Computed values

## TlMnSbI₆ (P312), neutral interstitial Li (Liᵢ), relative to the pure elements, supercell of 27 atoms
HSE06 results
remark: doubtful: it includes the strain energy of another functional's geometry
energy of formation: -0.46 eV

## PdNi₄In (F4̄3m), Cu-on-Ni substitution (Cu_Ni), 6.25% Cu substitution
HSE06 results
electronic DOS in a window of about ±0.4 eV centered on the Fermi energy: 0.599 states/eV per atom

## Cs2TeCl4Br2 (I4/mmm), (100) surface, 15.1 Å film
LDA results
remark: doubtful: it includes the strain energy of another functional's geometry
specific surface energy: 0.15 J m⁻²

## dimagnesium tricarbide (Mg₂C₃) (C2/m)
PBEsol results
E_form: 0.20 eV per atom
measured: Mg2C3 (Pnnm): formation enthalpy = 79.5 kJ/mol (298 K)

## Sr2Pt3GaSi4 (P-4m2), neutral Ga-on-Si antisite (site 3 of 3), 30-atom cell, from the pure elements
PET-MAD-S 1.6 (machine-learned potential) results
energy of formation: -0.12 eV

## Ra₂CaPtO₆ (Fm3̄m), neutral Ra-on-Ca antisite defect (Ra_Ca), relative to the pure elements, supercell of 40 atoms
PBEsol results
energy of formation: 4.06 eV

## Zr₂TiS₆, neutral vacant S site (Va_S) (next to 1 Ti and 2 Zr) in a sheet, periodic cell with 27 atoms
r²SCAN results
thickness d from the bottommost to the topmost atom: 3.077 Å
mean radial shift ⟨Δr⟩ of the defect's first neighbours (negative if inward): 0.327 Å
maximum change in position of a host atom: 0.331 Å

## PdFeCl₄ (I4̄), neutral Fe-on-Pd antisite defect (Fe_Pd), periodic cell with 24 atoms
HSE06 results
total magnetization of the cell: 20 μ_B
highest spin moment of any atom: 3.658 μ_B

## MgRh₂Pt (P4/mmm), Ru-on-Rh substitution (Ru_Rh), substitution level 1/16
r²SCAN results
electronic DOS in a window of about ±0.4 eV centered on the Fermi energy: 0.796 states/eV per atom

## In₃Ga₅Se₄S₄ (Pm), isolated sheet, 1-layer slab
rVV10 results
remark: doubtful
ionization potential: 6.04 eV

## BaSr8Ca4 (I4/m)
HSE06 results
remark: doubtful: it includes the strain energy of another functional's geometry
E_form: 0.02 eV per atom

## GdCoPbSi2 (Fmm2)
PBEsol results
Poisson's ratio from the Hill-averaged bulk and shear moduli: 0.321
longitudinal sound velocity vl (polycrystalline): 4.284 km s⁻¹
transverse elastic wave velocity in the polycrystal: 2.201 km s⁻¹
Debye characteristic temperature from elastic data: 278.1 K

## cubic palladium diselenide, Ca-on-Pd substitution (Ca_Pd), substitution level 1/16
HSEsol results
electronic DOS in a window of about ±0.4 eV centered on the Fermi energy: 0.425 states/eV per atom

## MnFeNi₂ (Pmmm)
r²SCAN results
remark: not the ground state
electronic DOS in a window of about ±0.2 eV centered on the Fermi energy: 0.616 states/eV per atom
average band velocity magnitude at EF: 4.228 10⁵ m/s
spin polarization near EF: -49.64 %
highest spin moment of any atom: 3.414 μ_B

## Sr₂CuGaO₃S (P4/nmm), Sn-on-Ga substitution (Sn_Ga), 12.5% Sn substitution
HSE06 results
theoretical largest eigenvalue gap in the neighborhood of the Fermi level: 1.321 eV
theoretical HOMO-LUMO gap: 0.000 eV
measured: undoped Sr2CuGaO3S (P4/nmm): band gap = 2.43 eV (powder, diffuse reflectance)

## Mo2As2P (Cm)
LDA results
electronic DOS in a window of about ±0.4 eV centered on the Fermi energy: 0.430 states/eV per atom

## CsLiCdTe2 (I-4m2), K substituting for Cs, 1 in 9
r²SCAN results
theoretical largest eigenvalue gap in the neighborhood of the Fermi level: 2.034 eV
theoretical HOMO-LUMO gap: 2.034 eV

## Sr2AgAuO4 (C2/m), Na substituting for Sr, 1 in 6
r²SCAN results
energy of substitution: 4.12 eV

## Sr₃Ti₂AlO₉ (P3̄m1), neutral vacant O site (Va_O) (next to 2 Ti), periodic cell with 45 atoms
r²SCAN results
electronic DOS in a window of about ±0.4 eV centered on the Fermi energy: 0.272 states/eV per atom

## YSc₃Al₂N₆ (P3̄m1)
r²SCAN0 results
theoretical largest eigenvalue gap in the neighborhood of the Fermi level: 2.329 eV
theoretical HOMO-LUMO gap: 2.329 eV

## YRu₄P₂ (001) (P4₂/mnm), 9.4 Å thick film
r²SCAN results
mean nearest-neighbour distance: 2.418 Å
film thickness t from the outermost nuclear positions: 7.582 Å
minimum nearest-neighbour distance: 2.326 Å

## AuPS₂ (Pm), isolated sheet, 2-layer slab
LDA results
energy of cleavage: 0.27 J m⁻²

## Sc6TeO12 (R-3), In substituting for Sc, 1 in 12
TPSSh results
theoretical largest eigenvalue gap in the neighborhood of the Fermi level: 4.693 eV
theoretical HOMO-LUMO gap: 4.693 eV

## In₄P₃As (112̄0) (R3m), 4.2 Å thick film
r²SCAN+D4 results
CBM depth below vacuum: 3.50 eV

## SrMgZnGa2 (I-4m2)
r²SCAN+D3(BJ)-ATM results
E_form: -0.40 eV per atom

## Nb2W2STe7 (P3m1), neutral Te interstitial, 36-atom cell
r²SCAN+SOC results
remark: doubtful: the cell, or its vacuum, may be too small for this result
electronic DOS in a window of about ±0.4 eV centered on the Fermi energy: 0.427 states/eV per atom

## calcium titanate-type magnesium aluminium oxide, S-on-O substitution (S_O) (next to 2 Al and 2 Mg), substitution level 1/40
vdW-DF-cx results
theoretical largest eigenvalue gap in the neighborhood of the Fermi level: 4.023 eV
theoretical HOMO-LUMO gap: 4.023 eV

## Sr2BiI, (11-20) film, about 10 Å thick (on the ordered crystal's own axes), with Sb for the outermost Bi
HSE06 results
ionization potential: 3.95 eV

## Ca₃PClI₂ (P4/mmm)
PET-OMAD-S (machine-learned potential) results
elastic modulus C44: 15.93 GPa
ω_max(Γ) of the simulation cell: 242.9 1/cm
Poisson's ratio from the Hill-averaged bulk and shear moduli: 0.238
longitudinal sound velocity vl (polycrystalline): 4.453 km s⁻¹
transverse elastic wave velocity in the polycrystal: 2.612 km s⁻¹
Debye characteristic temperature from elastic data: 276.9 K

## Rh₃CuGa₄ (C2/m), Co-on-Rh substitution (Co_Rh) (12-fold site), substitution level 1/12
HSE06 results
electronic DOS in a window of about ±0.4 eV centered on the Fermi energy: 0.198 states/eV per atom

## NpO2 (Fm-3m)
r²SCAN results
highest spin moment of any atom: 2.694 μ_B

## V₂GaC (P6₃/mmc)
HSE12s results
electronic DOS in a window of about ±0.4 eV centered on the Fermi energy: 0.450 states/eV per atom